DFT results

revPBE predicts that LiGaO2 (P4/mmm) (remark: doubtful: it includes the strain energy of another functional's geometry) has an energy difference ΔE with respect to the R-3m phase of 195.8 meV atom⁻¹.
DFT-HSE06 gives MgHgZn2Te4 (P-4m2) (-2.25% uniaxial strain parallel to [100]) a theoretical band-gap energy of 1.39 eV.
DFT (LDA) predicts that NbW2C2N (P3m1) (under biaxial strain of +2% in the (0001) plane) has an atomic volume of 10.7 Å3/atom.
MS2 predicts that CuBiOCl2 (Cmcm) (remark: doubtful: the gap is so narrow that the bands may be inverted) has a conduction-band effective mass of 0.40 mₑ.
r2SCAN+rVV10 predicts that LiTi3O6 (P-3m1) has a net magnetization of 0.10 μB/atom.
PW91 gives GaSi2 (P-3m1) an atomic volume of 16.5 Å3/atom.
DFT-PBE gives Fe2NiB3 (Cmcm) (under biaxial strain of -4.5% in the (001) plane) an atomic volume of 7.6 Å3/atom.
DFT-PBEsol predicts that Sr2TiMnO6 (P4/mmm) (8 GPa) (remark: not the ground state) has a net magnetization of 0.30 μB/atom.
LAK gives elemental silver a Fermi-surface average of vF of 14.45 10⁵ m/s, a Voigt–Reuss–Hill shear modulus of 26.26 GPa, a Young's modulus (Voigt–Reuss–Hill average) of 70.84 GPa, an elastic stiffness constant C11 of 96.68 GPa, an elastic stiffness constant C12 of 68.75 GPa and an elastic stiffness constant C44 of 40.04 GPa. In the lab, Ag (Fm-3m) shows a shear modulus of 30.3 GPa (fcc), a Young's modulus of 78 GPa (approximate), a C11 of 120 GPa (fcc, single crystal, 298 K), a C12 of 90.7 GPa (fcc, single crystal, 298 K, adiabatic) and a C44 of 46.1 GPa.
DFT-PBEsol gives L12 Fe3Ga (Pm-3m) (under biaxial strain of -1.5% in the (001) plane) an atomic volume of 11.7 Å3/atom. In the lab, unstrained Fe3Ga (Pm-3m) shows a volume of 12.45 Å³/atom (diffraction).
AM05 predicts that CdB2HfO6 (R-3) (4.5 GPa) has a theoretical smallest direct gap of 4.800 eV.
PBE+D3 gives SiO2 (Ima2) (+1.5% biaxial strain in the (001) plane, other dimensions held) a strain energy of 2.627 meV atom⁻¹ and a mean in-plane stress σ∥ (positive = tensile) of 1.882 GPa.